Crystal, Symmetry, System, Functional, Remark, Result, measured
cervantite (SbO2), -, -, BLYP, -, unit-cell parameter a 5.666 Å; lattice constant b 4.979 Å; unit-cell edge length c 12.122 Å, "a = 5.456, b = 4.814, c = 11.787 Å (diffraction, on the paper's own axes)"
ZnAs, Pbca, on the r2SCAN structure, r2SCANh, -, calculated minimum direct energy gap 1.49 eV, -
YCl3, C2/m, -, HSE, -, calculated minimum direct energy gap 6.53 eV, -
Sm2Mn3Sb4S12, C2/m, -, r²SCAN, -, heat of formation -1.0 eV per atom, -
YAG (Y3Al5O12), Ia-3d, -, HSE, the highest polar mode's, zone-center TO phonon frequency 792 cm⁻¹, -
mullite-type BiMn2O5, -, -, DFT-LDA, -, isotropic shear modulus 80.3 GPa; Young's modulus (isotropic average) 209 GPa; Poisson's ratio (polycrystalline average) 0.303; c11 209 GPa; c12 126 GPa; c13 122 GPa, -
marcasite-type FeSe2, Pnnm, -, HSEsol, -, Debye temp. 499 K, "Debye temperature = 366 K (calorimetric, near 0 K, from T^3 law)"
KFeO2, Pbca, -, PBE0, -, calculated E_gap 5.5 eV, -
BIBO (BiB3O6), -, -, vdW-DF2, -, unit-cell parameter a 7.080 Å; lattice constant b 5.370 Å; unit-cell edge length c 6.704 Å; β 106.00 degrees, "a = 7.116, b = 4.993, c = 6.508 Å (monoclinic, crystal structure from earlier work, on the paper's own axes)"
tetragonal BiOCl, -, -, vdW-DF3-opt2, -, unit-cell parameter a 3.910 Å; unit-cell edge length c 7.346 Å, "a = 3.883, c = 7.347 Å (tetragonal)"
NiB, Cmcm, -, GGA-PBE, -, atomic volume 8 A^3/atom, volume = 8.02 Å³/atom (diffraction)
CaB3O3(OH)5·4H2O, P21/c, -, B3LYP, -, heat of formation -1.6 eV per atom, -
CsTa3O6(SeO3)2, P-3m1, -, PBE0, -, unit-cell parameter a 5.541 Å; unit-cell edge length c 10.862 Å, "a = 5.515, c = 10.571 Å (293 K, diffraction)"
BaV2O5(SeO3), Pnma, -, optB86b-vdW, -, calculated minimum direct energy gap 1.90 eV, "band gap = 2.13 eV (powder, UV-vis diffuse reflectance)"
half-Heusler HfNiSn, -, -, vdW-DF2, -, heat of formation -0.5 eV per atom, -
layered LiVO2, R-3m, -, r2SCAN0, -, atomic volume 9 A^3/atom, -
chalcopyrite ZnGeP2, I-42d, -, AM05, without LO-TO splitting, highest Γ-point phonon frequency 385 cm⁻¹, highest zone-centre phonon = 399 cm⁻¹ (optical phonon spectroscopy)
alpha-GaF3, -, -, r2SCANh, -, calculated minimum direct energy gap 7.50 eV, band gap = 9.6 eV (rhombohedral)
CsGeB3O7, Pna21, -, HSE, -, calculated E_gap 6.6 eV, band gap = 5.76 eV
olivine LiNiPO4, -, -, PBE0, -, calculated minimum direct energy gap 6.43 eV, "optical gap = 5.1 eV (powder, main absorption edge in diffuse reflectance)"
PdCrO2, R-3m, -, revPBE+D3, -, atomic volume 11 A^3/atom, -
skutterudite CoAs3, -, -, OFR2, -, calculated E_gap 0.1 eV, "band gap = 0.18 eV (polycrystal, approximate, thermal activation, hot-pressed, Hall coefficient vs temperature)"
KTaO3, Pm-3m, on the r2SCAN structure, r2SCANh, -, calculated E_gap 3.4 eV, "band gap = 3.62 eV (perovskite, cubic, 286 K, second of two analyses, Faraday effect)"
TlTaS3, Pnma, -, r2SCANh, -, calculated E_gap 1.2 eV, optical gap = 0.78 eV (at an unstated temperature)
BaCuSF, P4/nmm, -, rVV10, -, unit-cell parameter a 4.137 Å; unit-cell edge length c 9.076 Å, "a = 4.123, c = 9.033 Å"
NaV2O5, Pmmn, -, PBE0, -, unit-cell parameter a 3.580 Å; lattice constant b 11.213 Å; unit-cell edge length c 4.993 Å, "a = 3.611 Å (X-ray diffraction, on the paper's own axes)"
Cs2Hg3S4, Ibam, -, r²SCAN, -, unit-cell parameter a 6.327 Å; lattice constant b 11.796 Å; unit-cell edge length c 14.535 Å, "a = 6.278, b = 11.601, c = 14.431 Å (293 K, diffraction, on the paper's own axes)"
Rb2Cu2TiS4, P4_2/mcm, -, revPBE, -, atomic volume 25 A^3/atom, "volume = 22.95 Å³/atom (153 K, diffraction)"
pyrite-type NiSe2, Pa-3, -, LAK, -, unit-cell parameter a 6.209 Å, a = 5.96 Å (powder)
pyrite-type MnSe2, Pa-3, -, PBE+D3, D3 may have made this false; in its own antiferromagnetic order, magnetization M 0.0 μB per atom, "MnSe2 (P-3m1): saturation moment per atom = 1.3 μB (monolayer, film, approximate, MBE-grown on GaSe-seeded GaAs)"
NbCo3, P6_3mc, -, vdW-DF3-opt2, -, unit-cell parameter a 4.672 Å; unit-cell edge length c 15.303 Å, -
L21 Co2MnSn, -, -, BLYP, -, heat of formation 0.0 eV per atom, "formation enthalpy = -62.41 kJ/mol (powder, 298 K, high-temperature direct synthesis calorimetry)"